## magnesium scandium aluminum oxide MgScAlO4 [No. 160]
GW (G₀W₀@r2SCAN) results
calculated electronic band gap: 6.62 eV

## SrPd2Au4 intermetallic [No. 139]
PET-MAD-S 1.6 (machine-learned potential) results
E_f: -0.43 eV atom⁻¹

## hafnium niobium selenide HfNbSe4 [No. 10]
HSE06+D3(BJ) results
calculated electronic band gap: 0.00 eV

## SnC (tin carbide) [No. 160]
r2SCAN meta-GGA results
remark: doubtful
one-third of the trace of the high-frequency dielectric tensor: 9.417
directionally averaged long-wavelength refractive index: 3.069

## TiW [Fd-3m]
DFT (PBEsol) results
remark: without LO-TO splitting
highest optical phonon frequency at Γ: 248 1/cm

## strontium cadmium mercury arsenide Sr4CdHgAs4 [No. 8]
r2SCAN+SOC results
calculated electronic band gap: 0.57 eV

## TaIrAl intermetallic [No. 107]
DFT (PBEsol) results
remark: without LO-TO splitting
highest optical phonon frequency at Γ: 353 1/cm

## Co4Nb3V intermetallic [No. 139]
DFT (PBEsol) results
B0: 228 GPa

## TiNb3Cu2Al6 intermetallic [No. 160]
HSE06 hybrid DFT results
E_f: -0.47 eV atom⁻¹

## AlBN2 [No. 160], at a pressure of 1.5 GPa
DFT (PBEsol) results
static εr: 9.8

## Hf3SiO8 [No. 121]
DFT (PBEsol) results
frequency of the lowest Γ-point optical mode (negative values denote imaginary frequencies): 88.71 1/cm

## barium lanthanum silver antimonide BaLaAg2Sb2 [No. 164]
PET-MAD-S 1.6 (machine-learned potential) results
E_f: -0.90 eV atom⁻¹

## Mg2Hg2S3Se [No. 160], -3% biaxial (11-20) strain at constant perpendicular cell length
DFT (PBEsol) results
remark: without LO-TO splitting
highest optical phonon frequency at Γ: 376 1/cm

## NaCdPO4 [I-4], -3% biaxial strain in the (100) plane
DFT-LDA results
cell volume per atom: 14.2 Å³ per atom
expt.: unstrained NaCdPO4 (Pna21): volume = 12.71 Å³/atom (diffraction)

## CaMgSeS [No. 38], uniaxial strain ∥ [010]: -1.2%
HSE06 hybrid DFT results
cell volume per atom: 23.8 Å³ per atom

## hafnium selenide HfSe [No. 109]
DFT (PBEsol) results
remark: without LO-TO splitting
highest optical phonon frequency at Γ: 225 1/cm